Computed values

Task: estimate the LAK result for the (001) surface of CdSnO3 (cadmium metastannate) (No. 12) (21.1 Å thick film) (remark: doubtful: it includes the strain energy of another functional's geometry).
Answer: surface formation energy 1.12 J/m^2

Q: What does PBEsol0 give for V2CdMnO7 (No. 5)?
A: The calculated band gap Eg is 3.07 eV.

Q: What does DFT-PBE give for Ta substituting for Hf in HfZr3N4 (Pm-3m) (1 in 4)?
A: The D(E) averaged from about 0.4 eV below to about 0.4 eV above EF is 0.309 states/eV per atom.

Q: What does DFT-r2SCAN give for CsCoCl3 (cesium cobalt trichloride) (No. 194)?
A: The mean atomic volume is 27.4 Å3/atom.
Experiment gives it a volume of 27.09 Å³/atom (diffraction).